formula, symmetry, system, measured, method, remark, result
matlockite-type BaFI, P4/nmm, "Te substituting for I, 1 in 8", -, r2SCAN+D3(BJ)-ATM, -, total spin moment ms of the cell 1 μ_B; highest spin moment of any atom 0.636 μ_B
monoclinic Ba7SrZn4S12, No. 6, -, -, PET-MAD-S 1.6+D3(BJ) (machine-learned potential), -, "speed of sound (shear waves, polycrystal) 2.523 km/s; θD^el 281.7 K"
Zr2AlN MAX phase(10-10), -, 14.1 Å thin film, -, GGA-PBEsol, -, vacuum work function 3.27 eV
SnSiC2, P3m1, "neutral Sn vacancy (site 1 of 3), 36-atom cell", -, PBE+D3(BJ), "doubtful: the moment doesn't fit the electron count, so bands are partly filled on this k-mesh", total spin moment ms of the cell 2.249 μ_B; highest spin moment of any atom 0.328 μ_B
tetragonal RuCo2NiSi8, No. 123, "Al at the Co position (Al_Co), 1-in-4 replacement", -, GGA-PBEsol, -, average DOS within approximately ±0.4 eV of the Fermi level 0.278 states/eV per atom
LiAg3O2, R-3m, -, -, HSE06@PBE, -, calculated VBM–CBM gap 1.77 eV
rhombohedral InGaSbBi, No. 160, "neutral In vacancy (V_In), 28-atom supercell, referenced to the pure elements", -, PET-OMAD-S (machine-learned potential), -, defect formation enthalpy ΔHf 0.87 eV
orthorhombic CdHgTe2(110), No. 26, 8.0 Å thin film, -, r²SCAN, -, VBM depth below vacuum 5.34 eV
AlCu, -, "(100) film, slab thickness of about 9 Å", -, GGA-PBEsol, -, unit-cell edge length a 4.056 Å; b 6.833 Å; mean nearest-neighbour (NN) spacing 2.452 Å; thickness between the outermost atoms 7.340 Å
PtPdTe4, P21/c, -, -, GGA-PBEsol, -, volume per atom 23.8 A^3/atom
Nb5CN4, I4/m, "neutral O interstitial, 30-atom cell", -, GGA-PBEsol, -, average DOS within approximately ±0.4 eV of the Fermi level 0.381 states/eV per atom
orthorhombic TiPdSi2(010), No. 31, 11.4 Å thin film, -, r²SCAN, doubtful: it includes the strain energy of another functional's geometry, surface energy 0.81 J/m²
orthorhombic Hf2SiGeO8, No. 71, -, -, SevenNet-l3i5 (machine-learned potential), -, K0 225 GPa
cubic WAl12(001), No. 204, 11.3 Å thin film, -, DFT-LDA, -, vacuum work function 4.23 eV
orthorhombic In6P5As, No. 21, "neutral native P interstitial (P_i), cell size N_atoms = 24", -, r²SCAN, -, total spin moment ms of the cell 1 μ_B; highest spin moment of any atom 0.138 μ_B
trigonal PtS2 (platinum disulfide), No. 164, "sheet, 3 layers thick", -, LDA (VWN), -, mh* (harmonic average over directions) 1.048 m0
tetragonal HfZrO4 (HZO), No. 119, "(100) surface, 6.0 Å thin film", -, optB88-vdW, -, calculated minimum direct band gap 3.968 eV
Au2Cu, P-3m1, "(0001) surface, 13.4 Å film", -, WC, -, calculated VBM–CBM gap 0.00 eV
monoclinic WMoTe4, No. 8, "sheet, 2 layers thick", -, GLLB-SC, -, mh* (harmonic average over directions) 0.542 m0
orthorhombic tungsten phosphide, -, -, "a = 5.722, b = 3.243, c = 6.211 Å (MnP-type orthorhombic, 300 K, Pnma setting, powder X-ray diffraction, on the paper's own axes), density = 12.3 g/cm³ (MnP-type)", GGA-PBE, -, unit-cell edge length a 5.760 Å; b 3.270 Å; unit-cell edge length c 6.249 Å; mass density 12.12 g/cm^3; mean nearest-neighbour (NN) spacing 2.475 Å; shortest interatomic distance 2.475 Å
monoclinic Nb6C5(110), -, 13.6 Å thin film, -, GGA-PBE, -, surface energy 2.69 J/m²
tetragonal PtCuAl4, No. 123, -, -, PET-MAD-S 1.6 (machine-learned potential), -, E_form -0.57 eV per atom
titanium dioxide(B), No. 12, "(100) surface, 17.6 Å thin film", "TiO2 (rutile, P42/mnm): mean surface energy = 2.2 J/m² (anhydrous surface)", GGA-PBE, -, surface energy 0.73 J/m²
rhombohedral GeSi3(11-20), No. 160, H-capped slab of thickness 5.8 Å, -, AM05, -, VBM depth below vacuum 4.67 eV
orthorhombic Hg4ZnTe5, No. 44, -, -, DFT-LDA, -, lowest optical phonon frequency at Γ (imaginary shown as negative) 20.72 1/cm
monoclinic MoReS4, No. 6, "sheet, 4 layers thick", -, PBE+D3(BJ), -, vacuum work function 4.43 eV
orthorhombic MgZnSnO4, No. 74, -, -, r2SCAN+D3(BJ)-ATM, -, VRH shear modulus G 62.57 GPa; isotropic Young's modulus in the Voigt–Reuss–Hill (VRH) scheme 167.1 GPa; maximum zone-centre vibrational frequency of the computational cell 720.1 1/cm; mixing enthalpy with respect to Fd-3m Zn2SnO4 and Fd-3m Mg2SnO4 -0.883 meV/atom; Poisson's ratio (Hill) 0.335; polycrystalline longitudinal elastic wave velocity vl 6.647 km/s
Cu (copper), -, "(111) surface, 12.6 Å thin film", -, rSCAN, -, average DOS within approximately ±0.2 eV of the Fermi level 0.295 states/eV per atom
tetragonal ZnBi2O6, No. 136, -, -, GGA-PBE, -, volume per atom 13.5 A^3/atom
L12 NbCo3, No. 221, "neutral Nb vacancy (V_Nb), cell size N_atoms = 32", -, GGA-PBEsol, -, average outward movement of the atoms coordinating the defect site -0.105 Å; largest displacement magnitude among host-lattice atoms 0.105 Å
tetragonal FePt2Ni5, No. 123, "Pd at the Ni position (Pd_Ni) (next to 8 Ni and 4 Pt), doped with 5% palladium", -, WC, -, average DOS within approximately ±0.4 eV of the Fermi level 1.244 states/eV per atom; spin polarisation of the electronic states near the Fermi level -38.00 %; total spin moment ms of the cell 26.24 μ_B; highest spin moment of any atom 2.920 μ_B
w-BN, P63mc, "(10-10) surface, 11.1 Å film", -, revTPSS, doubtful: it includes the strain energy of another functional's geometry, surface energy 2.06 J/m²